Computed values

With r2SCAN+U, we obtain for Bi2FeGaO6 in Pc, No. 7 a ρ_calc of 8.59 g/cm^3 and an E_compound − E_competing phases of 30 meV/atom.
With r2SCAN, we obtain for Cd5S4Te in I-4m2, No. 119 a V/N of 27.1 Å3/atom.
Calculations on Fe8N in I4/mmm with r2SCAN yield a V/N of 11.2 Å3/atom.
Calculations on AuGaI4 in I-4, No. 82 with derived from G₀W₀@r2SCAN yield a theoretical G0W0 direct quasiparticle gap of 3.19 eV.
Calculations on F7Na2NiV in Imma, No. 74 with r2SCAN+U yield a formation energy from the elements of -2.91 eV atom⁻¹.
Calculations on corundum-type dirhodium trioxide with HSE06 yield a theoretical electronic band gap of 2.53 eV. As measured, Rh2O3 (R-3c) has a band gap of 1.4 eV (I).
Calculations on Bi17O34W3 in P1, No. 1 with r2SCAN+U+rVV10 (remark: the magnetic order is undecided) yield a magnetic moment per atom of 0.02 μB per atom.
Calculations on rocksalt strontium monoxide in Fm-3m, No. 225 with r2SCAN yield a V/N of 17.2 Å3/atom. When it is measured, the volume is 17.18 Å³/atom (diffraction).